optB86b-vdW predicts that Fe2Pt in P-3m1 (at 5 GPa) has a density of states within about 0.2 eV of the Fermi level of 1.213 states/eV per atom, a spin polarisation near the Fermi level of -75.84 % and a largest spin moment on one atom of 2.758 μB.

DFT-LDA gives Ga$_{4}$S$_{4}$SeTe in No. 12 (at 12 gigapascals) a density of states within about 0.2 eV of the Fermi level of 0.381 states/eV per atom.

r2SCAN+D3(BJ) predicts that 3R-TaS$_{2}$ (-0.5% (0001) biaxial strain) has a density of states within about 0.2 eV of the Fermi level of 0.735 states/eV per atom, a mean Fermi velocity of 2.739 10⁵ m/s, an energy relative to the unstrained cell of 0.895 meV/atom and a mean in-plane stress, positive in tension of -1.427 GPa.

r2SCAN+rVV10 predicts that Zr3S2Se2Te2 in P3m1 has a density of states within about 0.2 eV of the Fermi level of 0.416 states/eV per atom.

r2SCAN+SOC gives TaCo in No. 166 a density of states within about 0.2 eV of the Fermi level of 0.891 states/eV per atom, a largest spin moment on one atom of 1.604 μB, a largest orbital moment on one atom, in size of 0.070 μB and an energy relative to the Pnma structure of 386.3 meV/atom.

r2SCAN meta-GGA predicts that LaZn2GaAl in Imm2 (+1% biaxial strain in the (001) plane, other dimensions held) has a density of states within about 0.2 eV of the Fermi level of 0.285 states/eV per atom, an energy relative to the unstrained cell of 1.914 meV/atom and a mean in-plane stress, positive in tension of 1.725 GPa.

r2SCAN meta-GGA gives Ta$_{4}$InC$_{2}$As in No. 187 a density of states within about 0.2 eV of the Fermi level of 0.364 states/eV per atom, a shear modulus (Hill average) of 110.1 GPa, a Young's modulus (Hill average) of 278.4 GPa, an elastic constant C11 of 316.2 GPa, an elastic constant C12 of 84.08 GPa and an elastic constant C13 of 169.2 GPa.

r2SCAN meta-GGA gives MnPtCu$_{2}$ in No. 123 a density of states within about 0.2 eV of the Fermi level of 0.211 states/eV per atom, a mean Fermi velocity of 7.430 10⁵ m/s, a spin polarisation near the Fermi level of -11.44 %, a largest spin moment on one atom of 4.172 μB and an orbital moment of the most magnetic element of 0.014 μB.

r2SCAN meta-GGA predicts that TaCo$_{5}$Zn$_{4}$ in No. 123 (with the lattice vectors of TaPd$_{5}$Zn$_{4}$) has a density of states within about 0.2 eV of the Fermi level of 0.599 states/eV per atom, a spin polarisation near the Fermi level of -19.84 % and a largest spin moment on one atom of 1.747 μB.

DFT-LDA gives CaCu$_{4}$As$_{2}$ in No. 166 (shear strain of +1.2% between the [11-20] and [1-100] directions) a density of states within about 0.2 eV of the Fermi level of 0.200 states/eV per atom.

r2SCAN meta-GGA predicts that YbPt5 in Cm (-1% biaxial strain in the (001) plane) has a density of states within about 0.2 eV of the Fermi level of 0.768 states/eV per atom.

r2SCAN+D3(BJ)+SOC gives Hg2Al3 in P-3m1 a density of states within about 0.2 eV of the Fermi level of 0.334 states/eV per atom.

DFT-LDA gives rock-salt CdO (+2% (001) biaxial strain, out-of-plane dimension fixed) a density of states within about 0.2 eV of the Fermi level of 0.240 states/eV per atom and a mean Fermi velocity of 2.245 10⁵ m/s.

In experiments on Fe3Sn (P63/mmc), the ordered moment is 2.27 μB (single crystal, for Fe, 2 K, SQUID saturation magnetisation per Fe). HSE06 hybrid DFT gives Fe$_{3}$Sn in No. 223 a density of states within about 0.2 eV of the Fermi level of 0.246 states/eV per atom, a spin polarisation near the Fermi level of -45.37 % and a largest spin moment on one atom of 2.987 μB.

HSE06 hybrid DFT gives Sc2W in I4/mmm a density of states within about 0.2 eV of the Fermi level of 1.237 states/eV per atom and a mean Fermi velocity of 3.636 10⁵ m/s.

HSE06 hybrid DFT predicts that Ti$_{2}$Al$_{7}$ in No. 69 has a density of states within about 0.2 eV of the Fermi level of 0.380 states/eV per atom.

LAK predicts that Hf$_{3}$CoNi$_{2}$Si$_{3}$ in No. 156 (remark: doubtful: the average over energy may be far from the value at the Fermi level itself, and can even change the other way) has a density of states within about 0.2 eV of the Fermi level of 0.469 states/eV per atom.

rev-vdW-DF2 gives TaHf$_{2}$S$_{3}$Se$_{3}$ in No. 8 a density of states within about 0.2 eV of the Fermi level of 0.319 states/eV per atom.

GGA-PBEsol predicts that Ag$_{2}$Ge$_{3}$ in No. 194 has a density of states within about 0.2 eV of the Fermi level of 0.441 states/eV per atom.

AM05 gives hexagonal close-packed Sn a density of states within about 0.2 eV of the Fermi level of 0.513 states/eV per atom and a mean Fermi velocity of 12.52 10⁵ m/s.

LAK predicts that LaPd$_{2}$Zn$_{2}$ in No. 139 has a density of states within about 0.2 eV of the Fermi level of 0.459 states/eV per atom.

PBEsol+SOC predicts that Pb2CuWO6 in Fm-3m has a density of states within about 0.2 eV of the Fermi level of 0.204 states/eV per atom, a largest spin moment on one atom of 0.634 μB and a largest orbital moment on one atom, in size of 0.080 μB.

r2SCAN meta-GGA gives In$_{2}$Ga$_{2}$N$_{3}$As in No. 160 a density of states within about 0.2 eV of the Fermi level of 0.063 states/eV per atom.

HSEsol predicts that Ag$_{2}$In$_{2}$GaSn$_{3}$ in No. 21 (+1% (100) biaxial strain) (remark: doubtful: it relaxed to a cell whose proportions differ from the given one's by over 8%) has a density of states within about 0.2 eV of the Fermi level of 0.329 states/eV per atom, an energy relative to the unstrained cell of 0.598 meV/atom and a mean in-plane stress, positive in tension of 0.666 GPa.

OFR2 gives NiPt$_{3}$Te$_{4}$ in No. 69 a density of states within about 0.2 eV of the Fermi level of 0.189 states/eV per atom.

HSE06 hybrid DFT gives In$_{2}$Se in No. 42 (with the lattice vectors of In$_{2}$Te) a density of states within about 0.2 eV of the Fermi level of 0.112 states/eV per atom.

GGA-PBEsol gives V$_{7}$Ni in No. 139 a density of states within about 0.2 eV of the Fermi level of 0.959 states/eV per atom, a shear modulus (Hill average) of 68.03 GPa, a Young's modulus (Hill average) of 183.8 GPa, an elastic constant C11 of 293.1 GPa, an elastic constant C12 of 173.3 GPa and an elastic constant C13 of 150.5 GPa.

BEEF-vdW gives Y3Pt2Ni3 in P-62m a density of states within about 0.2 eV of the Fermi level of 0.479 states/eV per atom.

SOGGA gives AuNi2InSn4 in P-3m1 a density of states within about 0.2 eV of the Fermi level of 0.417 states/eV per atom.

r2SCAN meta-GGA predicts that Nb$_{2}$Mn$_{3}$Co in No. 166 has a density of states within about 0.2 eV of the Fermi level of 0.990 states/eV per atom.

PBEsol+U predicts that BaCaScTiO$_{6}$ in No. 216 (with the lattice vectors of BaSrScTiO$_{6}$) has a density of states within about 0.2 eV of the Fermi level of 0.589 states/eV per atom.

MS1 gives Ir$_{4}$MgZnHf$_{2}$ in No. 139 a density of states within about 0.2 eV of the Fermi level of 0.173 states/eV per atom.